Computed values

As4P3Cl3 (#7) by PBE+D3(BJ) => heat of formation -0.11 eV atom⁻¹
GaTa (#59), with the lattice vectors of TiTa by revPBE => D(E) averaged from about 0.4 eV below to about 0.4 eV above E_F 0.675 states/eV per atom
KLaNb2O6 (#123) by r2SCAN (remark: doubtful: it includes the strain energy of another functional's geometry) => heat of formation -2.92 eV atom⁻¹
GeGa4Te7 (#164), -3% strain applied along the [1-100] axis by rev-vdW-DF2 (remark: doubtful) => ΔE vs. the undeformed cell 2.289 meV atom⁻¹
GeTe, isolated sheet by LDA => minimum optical phonon frequency ω_min at the Γ point (imaginary modes negative) 58.04 cm^-1
PbCd3S4 (#160) by r2SCAN (remark: doubtful) => harmonic average of the effective mass of holes over crystal directions 1.216 m0
Cs4GaVAs4 (I222), -3.6% biaxial strain in the (010) plane by LDA => magnetic moment 0.00 μB/atom
layered perovskite KLaTiO4 by PBEsol (remark: doubtful) => harmonic average of the effective mass of holes over crystal directions 4.193 m0
InGaO3 (#155), (11-20) in-plane biaxial strain of -1.5% by HSE06@PBE => calculated minimum direct band gap 3.138 eV [measured: unstrained InGaO3 (β-Ga2O3 type, C2/m): band gap = 3.3 eV (approximate)]
Cs3Cl2Br (#187) by GW (G₀W₀@LDA) => calculated minimum direct band gap 6.759 eV
monoclinic Gd2O3 (C2/m), -3.6% biaxial strain in the (001) plane by CHGNet 0.3.0 (machine-learned potential) => mean atomic volume 14.2 Å^3/atom [measured: unstrained Gd2O3 (Ia-3): volume = 15.80 Å³/atom (293 K, diffraction)]
Zr6CN5 (#12) by PBE => D(E) averaged from about 0.4 eV below to about 0.4 eV above E_F 0.299 states/eV per atom
Mo3S4Se2 (#156) by SCAN (remark: doubtful: it includes the strain energy of another functional's geometry) => heat of formation -0.58 eV atom⁻¹
AgNiPdSn (#156) by r2SCAN => ⟨v_F⟩ 4.027 10⁵ m/s
ordered Zr0.5Ti0.5N (#156), (0001) in-plane biaxial strain of +0.5% by LDA => D(E) averaged from about 0.4 eV below to about 0.4 eV above E_F 0.367 states/eV per atom, ΔE vs. the undeformed cell 0.760 meV atom⁻¹, mean in-plane stress (negative in compression) 2.334 GPa
AgNaF2 (#166) by PBEsol (remark: doubtful) => harmonic average of the effective mass of holes over crystal directions 4.828 m0